{"formula": "rock salt calcium monoselenide", "sg": "Fm-3m", "case": "at 6 GPa", "xc": "optB88-vdW", "atomic volume [Å^3/atom]": 24}
{"formula": "BaSn", "sg": "Cmcm", "xc": "PET-OMat-S (machine-learned potential)", "atomic volume [Å^3/atom]": 41, "experimental value": "volume 38.53 Å³/atom (diffraction)"}
{"formula": "β-cristobalite SiO2", "sg": "I-42d", "case": "+1% uniaxial strain along [001]", "xc": "non-SCC DFTB (tight binding)", "atomic volume [Å^3/atom]": 14, "experimental value": "unstrained SiO2 (P3221): volume 12.58 Å³/atom (298 K, diffraction)"}
{"formula": "rock-salt LiCl", "sg": "Fm-3m", "xc": "PBE", "atomic volume [Å^3/atom]": 17, "experimental value": "volume 17.00 Å³/atom (diffraction)"}